TiRh₃ (space group Pm3̄m), (110) in-plane biaxial strain of +2.4% by PBEsol → mean Fermi velocity 3.830 10⁵ m/s, energy relative to the unstrained cell 24.89 meV/atom, mean in-plane stress, positive in tension 11.63 GPa
C₁₂H₄F₄Cl₂Se₂ (space group P1̄), -1.5% strain along [010], no Poisson relaxation by r2SCAN+D3(BJ) → theoretical smallest direct gap 1.880 eV
cubic CsCdCl₃ (space group Pm3̄m) by r2SCAN → density 4.014 g/cm³, mean distance to the nearest neighbour 2.848 Å, lattice constant a 5.260 Å, mean distance from the Cd site to its 6 nearest neighbours 2.630 Å [experiment: a = 5.2 Å (diffraction); CsCdCl3 (P63/mmc): density 3.96 g/cm³ (single crystal, measured density)]
Hf₂IrSi₂ (space group C2/m), under 8 GPa by PBEsol → theoretical band gap 0.00 eV
In₂Ti₂O₇ (space group C2/m) by DD-r2SCANH → theoretical smallest direct gap 5.711 eV
TlInF₂ (space group Amm2) by SCAN (remark: doubtful: it includes the strain energy of another functional's geometry) → formation energy -1.78 eV per atom
CaLa₂CoBi (space group Imma) by SevenNet-l3i5 (machine-learned potential) → volume 31.3 Å³ per atom
La₂Si₂O₇ (space group C2/m), under 10 GPa by optB88-vdW → theoretical band gap 4.64 eV
Ru7RhNi2 (space group P3m1) by v2-sregTM → density of states within about 0.2 eV of the Fermi level 0.973 states/eV per atom
CaAlGe (space group P6̄m2) by LDA+SOC → density of states within about 0.2 eV of the Fermi level 0.352 states/eV per atom, mean Fermi velocity 6.698 10⁵ m/s
Rh₃B₂ (space group Imma) by PBEsol → volume 11.2 Å³ per atom
montroydite (HgO) (space group Pnma), -2.4% uniaxial strain along [010], other dimensions held by HSE06+D3(BJ) → theoretical band gap 2.10 eV [experiment: unstrained HgO (Pnma): band gap 2.19 eV (photoconductivity)]
CuAs₂O₆ (space group P1̄), ε_[010] = -2.4%, uniaxial by HSE06+D3 → net magnetic moment 0.11 μB per atom
Ru2Co2Cu (space group I4mm) by PET-OMat-S (machine-learned potential) → volume 12.2 Å³ per atom
HfVSn₃S₁₀ (space group P3m1) by r2SCAN+D3(BJ) → volume 21.7 Å³ per atom
La₂NiSnO₆ (space group P4/mmm), under 1.5 GPa by MACE-MPA-0 (machine-learned potential) → volume 12.9 Å³ per atom
FeIrO4 (space group I41md) by vdW-DF → density of states within about 0.4 eV of the Fermi level 0.500 states/eV per atom, largest spin moment on one atom 1.089 μB
CrRh₂Te₄ (space group C2/m) by PBEsol → volume 21.7 Å³ per atom
Cr₄IrCoSi₂ (space group P4̄m2) by r2SCAN (remark: doubtful) → bulk modulus 187 GPa
Li₂KAsI₆ (space group R3̄) by PBEsol → density 3.945 g/cm³, mean distance to the nearest neighbour 2.935 Å, lattice constant a 7.218 Å, lattice constant c 24.88 Å, mean distance from the K site to its 6 nearest neighbours 3.521 Å
La₂Pt₂SiGe₃ (space group Amm2) by MS2 → density of states within about 0.2 eV of the Fermi level 0.360 states/eV per atom
TaSn₃SSe₇ (space group P3m1), (0001) in-plane biaxial strain of -1% by r2SCAN+D3(BJ) → volume 24.5 Å³ per atom
C₅P₄ (space group R3c) by BEEF-vdW → mean electron effective mass 2.24 electron masses
BAl6P2As5 (space group Imm2), +0.5% biaxial strain in the (001) plane by r2SCAN → volume 20.9 Å³ per atom